First-principles data

## zinc-blende HgSe (110), 13.0 Å thick film
r2SCAN results
ionization potential: 5.50 eV
measured: HgSe (F-43m): ionisation energy = 5.8 eV (photoelectric threshold)

## Li2GaAlO4 in C2/m, (010) surface, 7.1 Å film
PBEsol results
ionization potential: 5.84 eV

## SnO2 in P3121, (0001) surface, 8.3 Å film
r2SCAN results
ionization potential: 7.73 eV
measured: SnO2 (P42/mnm): ionisation energy = 8.6 eV

## rhombohedral Zn$_{2}$SSe (11$\bar{2}$0) in R3m, no. 160, 3.9 Å thick film
LDA results
ionization potential: 5.98 eV

## GaSb (110), 4.3 Å thick film
LDA results
ionization potential: 4.98 eV
measured: ionisation energy = 4.91 eV ((110) face)

## orthorhombic TiSnS$_{4}$ (110) in Imma, no. 74, 12.5 Å thick film
LDA results
ionization potential: 6.19 eV

## In3PAs2 in C2221, (110) surface, 17.1 Å film
HSEsol results
ionization potential: 5.28 eV

## HfZrS4, sheet
PBEsol results
ionization potential: 6.33 eV

## SnSiO4 in Cmmm, (010) surface, 6.4 Å film
PBEsol results
ionization potential: 7.57 eV

## rhombohedral Bi in R-3m, (0001) surface, 3.9 Å film
PBE results
ionization potential: 4.23 eV

## monoclinic HfTiS$_{4}$ in C2/c, no. 15, two-dimensional crystal, number of layers: 2
r2SCAN+D3(BJ) results
ionization potential: 6.40 eV

## tetragonal Ga$_{4}$AlPAs$_{4}$ (100) in I$\bar{4}$m2, no. 119, 8.0 Å thick film
HSE06 results
ionization potential: 5.54 eV

## InN (10$\bar{1}$0), 6.1 Å thick film
PBE results
ionization potential: 5.18 eV

## Sb$_{2}$As$_{2}$P$_{3}$I$_{3}$, two-dimensional crystal
HSE06@PBE results
remark: doubtful
ionization potential: 5.70 eV

## tetragonal PbF$_{2}$ (001) in P4$_{1}$2$_{1}$2, no. 92, 8.0 Å thick film
HSE06@PBE results
ionization potential: 7.48 eV

## ScAlO3 in C2/m, (001) surface, 12.8 Å film
RPBE results
ionization potential: 5.79 eV

## rhombohedral Li$_{4}$CaMgSi$_{2}$ (11$\bar{2}$0) in R3m, no. 160, 6.7 Å thick film
r2SCAN+D4 results
ionization potential: 3.53 eV

## tetragonal Cd$_{3}$F$_{2}$Br$_{4}$ (100) in I4/mmm, no. 139, 4.1 Å thick film
PBE results
ionization potential: 6.51 eV

## monoclinic ZnPS$_{3}$ in C2/m, no. 12, two-dimensional crystal, number of layers: 2
rev-vdW-DF2 results
ionization potential: 6.21 eV

## GeSe2 in Fdd2, (100) surface, 12.7 Å film
PBEsol results
ionization potential: 5.46 eV

## monoclinic InGa$_{4}$AlN$_{6}$ (010) in Cm, no. 8, 14.7 Å thick film
r2SCAN+D3(BJ)-ATM results
ionization potential: 6.21 eV

## GaP (110), 5.8 Å thick film
PBE results
ionization potential: 5.35 eV
measured: ionisation energy = 5.98 eV (single crystal, (110) face, 1x1 surface)

## trigonal Al$_{3}$As$_{2}$Sb (11$\bar{2}$0) in P3m1, no. 156, 4.1 Å thick film
PBE results
ionization potential: 5.31 eV

## wurtzite AlSb (11$\bar{2}$0) in P6$_{3}$mc, no. 186, 10.9 Å thick film
LDA results
ionization potential: 5.17 eV
measured: AlSb (phase not stated): ionisation energy = 5.22 eV (photothreshold)